Simulation summary

YAu2Mg2 in #139, on the lattice of YAu2Al2 / LDA / theoretical VBM–CBM gap 0.00 eV
Nb6InSn in #200, -2% uniaxial strain along [001] / r²SCAN+rVV10 / theoretical VBM–CBM gap 0.00 eV
SrCuGe in #187 / LDA / theoretical VBM–CBM gap 0.00 eV
Ba2Cu3AgO4 in C2/m / r²SCAN / theoretical VBM–CBM gap 1.87 eV
PdSnSeS2 in #12 / r²SCAN+rVV10 / theoretical VBM–CBM gap 1.06 eV
Ba3CoO6 in #12, on the lattice of Ba3IrO6 / HSE06 (remark: doubtful) / theoretical VBM–CBM gap 0.35 eV
Si7C in #115, -0.8% biaxial strain in the (110) plane / PBEsol / theoretical VBM–CBM gap 0.00 eV
Ta2Ru3IrAl2 in #99 / HISS / theoretical VBM–CBM gap 0.00 eV
TaTiSb in #129 / HSE12s / theoretical VBM–CBM gap 0.00 eV
RbAlSiO4 in #82, on the lattice of KAlSiO4 / vdW-DF-cx / theoretical VBM–CBM gap 4.89 eV
Ag2SnPbBr6 in #8, +1% biaxial strain in the (001) plane / B1WC / theoretical VBM–CBM gap 3.55 eV
InAl4Sb5 in I-4 / optB88-vdW / theoretical VBM–CBM gap 1.14 eV
Mg6Ga3Si2Ge in C2 / AM05 / theoretical VBM–CBM gap 0.00 eV
F in #64, at 3 GPa / DD-r²SCANH / theoretical VBM–CBM gap 11.80 eV
ScNaTe2 in #160, on the lattice of ScAgTe2 / TASK / theoretical VBM–CBM gap 1.87 eV; vs measured: unstrained ScNaTe2 (R-3m): band gap = 1.2 eV (powder, optical absorption)
PtAu5 in #65, -3.6% biaxial strain in the (100) plane / LDA / theoretical VBM–CBM gap 0.00 eV
ZrSn2S6 in #12 / BEEF-vdW / theoretical VBM–CBM gap 0.94 eV
Pb3Ta2O8 in #166 / r²SCAN / theoretical VBM–CBM gap 3.48 eV
CaPb2F6 in #71 / AM05 / theoretical VBM–CBM gap 4.46 eV
K2GaBC2 in #12 / r²SCAN / theoretical VBM–CBM gap 0.00 eV
LaLuO3 in #62, +1% uniaxial strain along [100] / HSE06 / theoretical VBM–CBM gap 6.29 eV; vs measured: LaLuO3 (Pnma): optical gap = 5.6 eV (at an unstated temperature, on a single crystal)
ordered MgGeP0.5As1.5 in #5 / HSE06 / theoretical VBM–CBM gap 1.78 eV
BaSbAs in #38, at 3 GPa / r²SCAN / theoretical VBM–CBM gap 0.00 eV
rocksalt ZnO / QSGW / theoretical VBM–CBM gap 3.80 eV; vs measured: ZnO (wurtzite, P63mc): band gap = 3.2 eV